According to HSE06 hybrid DFT, mixed-valence perovskite CsAuI3 (on the r2SCAN+rVV10 structure) has a calculated Eg (direct) of 0.80 eV. In experiments on it, the band gap is 1.31 eV.

At the DFT (PBEsol) level, orthorhombic SnSe in #62 shows a formation energy from the elements of -0.43 eV per atom. Measurements on it find a formation enthalpy of -94.1 kJ/mol (298 K).

At the mTASK level, monoclinic NiP2 in C2/c (on the r2SCAN structure) shows a calculated Eg (direct) of 0.70 eV. In the lab, it shows an optical gap of 0.73 eV (298 K).

At the vdW-DF2 level, MnPS3 in #12 shows a formation energy from the elements of -0.45 eV per atom.

At the rev-vdW-DF2 level, Cs2ZnGe3S8 in P21/c (remark: it relaxed far from the starting structure) shows a formation energy from the elements of -0.77 eV per atom.

According to rev-vdW-DF2, Be2SiO4 in #148 has a bulk modulus K of 180 GPa. When it is measured, the bulk modulus is 208.6 GPa (phenakite, 298 K).

According to DD-r2SCANH with spin-orbit coupling, Ga4SnS7 in #7 (on the r2SCAN structure) has a calculated energy band gap of 3.76 eV. As measured, Ga4SnS7 (Pc) has a band gap of 3.1 eV (monoclinic).

According to DFT (PBE), Gd2CuO4 in #139 has a formation energy from the elements of -2.61 eV per atom.

At the revPBE+D3 level, ilmenite NiTiO3 in R-3 (remark: D3 may have made this false; the highest of several in any direction) shows a zone-centre longitudinal optic mode frequency of 698 cm-1.

At the OFR2 level, L12 PtCu3 shows a formation energy from the elements of -0.15 eV per atom. Experimentally, it has a formation enthalpy of -43.19 kJ/mol (powder, direct synthesis calorimetry).

According to r2SCAN meta-GGA, EuO in Fm-3m has a rigidity modulus μ of the isotropic aggregate of 65.5 GPa, an effective isotropic Poisson ratio of 0.246, an elastic constant C11 of 219 GPa, an elastic constant C12 of 51.2 GPa, an elastic constant C13 of 51.2 GPa and an elastic constant C33 of 219 GPa. In the lab, it shows a C11 of 190 GPa (ultrasonic velocity) and a C12 of 42 GPa (ultrasonic velocity).

According to OFR2, Hf3Ge2 in P4/mbm has a cell volume per atom of 18.4 Å³/atom.

According to BLYP, L10 MnPt has a formation energy from the elements of -0.49 eV per atom.

According to r2SCANh, NaCl-type PrAs has a unit cell dimension a of 6.093 Å. Experimentally, it has a = 6.027 Å (NaCl structure).

At the HSE06+D3 level, bismoclite (BiOCl) shows a highest Γ-point phonon frequency including LO-TO splitting of 564 cm-1.

At the vdW-DF-cx level, geikielite (MgTiO3) in #148 shows an elastic constant C33 of 263 GPa, an elastic constant C44 of 80.5 GPa and an elastic constant C66 of 93.4 GPa.

At the revPBE level, Cs2SO4 in #62 shows a formation energy from the elements of -1.73 eV per atom. As measured, it has a formation enthalpy of -339.38 kcal/mol (II, single crystal).

At the r2SCAN meta-GGA level, AgI in #216 shows a cell volume per atom of 35.5 Å³/atom. When it is measured, the volume is 34.31 Å³/atom (diffraction).

According to r2SCANh, alpha-LaC2 has a cell volume per atom of 17.1 Å³/atom. Experimentally, it has a volume of 16.95 Å³/atom (diffraction).

At the HSE06 with spin-orbit coupling level, KY(TeO3)2 in Pnma (on the r2SCAN structure) shows a calculated energy band gap of 4.23 eV.

According to rev-vdW-DF2, TiP-type MoC has a cell volume per atom of 10.4 Å³/atom.

According to G0W0@r2SCAN, rock-salt CsF in Fm-3m (on the r2SCAN structure) has a calculated energy band gap of 9.01 eV. As measured, it has a band gap of 9.9 eV.

According to revTPSS, SrGe2 in #164 has a unit cell dimension a of 4.128 Å and a lattice parameter c of 5.090 Å. Experimentally, it has a = 4.104, c = 5.165 Å (experimental value quoted from Evers et al.).

According to r2SCAN0, α-La2S3 has a calculated energy band gap of 2.66 eV. In the lab, La2S3 (phase not stated) shows a band gap of 2.8 eV.

According to r2SCAN meta-GGA, Ta in #229 has a rigidity modulus μ of the isotropic aggregate of 66.4 GPa, a Young's modulus of a randomly oriented polycrystal of 180 GPa, an effective isotropic Poisson ratio of 0.353, an elastic constant C11 of 275 GPa, an elastic constant C12 of 168 GPa and an elastic constant C13 of 168 GPa. In the lab, it shows a shear modulus of 68.6 GPa (bcc), a Young's modulus of 186 GPa (wire), a Poisson's ratio of 0.35 (annealed), a C11 of 260.2 GPa (bcc, 298 K) and a C12 of 157 GPa (bcc).

At the vdW-DF2 level, BaZnOS in Cmcm shows a unit cell dimension a of 4.049 Å, a cell parameter along the b axis of 13.345 Å and a lattice parameter c of 6.297 Å. Experimentally, it has a = 3.962, b = 12.854, c = 6.117 Å (240 K, diffraction, on the paper's own axes).

At the LAK, Reuss's bound, as under hydrostatic pressure level, Na2Mg(CO3)2 in R-3 shows a bulk modulus K of 84 GPa. Measurements on it find a bulk modulus of 71.1 GPa (single crystal, synchrotron single-crystal XRD in a diamond-anvil cell to 13.7 GPa).

According to revPBE, V2GeC MAX phase has an elastic constant C33 of 272 GPa, an elastic constant C44 of 132 GPa and an elastic constant C66 of 86.3 GPa.

According to HSE06 hybrid DFT, Pb7Bi4Se13 in #12 has a formation energy from the elements of -0.51 eV per atom.

At the optB88-vdW level, ZrIr in #221 shows a cell volume per atom of 18.0 Å³/atom. As measured, it has a volume of 18.26 Å³/atom (diffraction).

At the optB86b-vdW level, FeB-type YNi shows a unit cell dimension a of 7.021 Å, a cell parameter along the b axis of 4.154 Å and a lattice parameter c of 5.402 Å. In experiments on YNi (Pnma), a = 7.12 Å (single crystal, single-crystal rotation and Weissenberg X-ray photographs, on the paper's own axes).

At the r2SCAN+D3 level, Ca12Al14O33 in I-4 shows a cell volume per atom of 14.4 Å³/atom.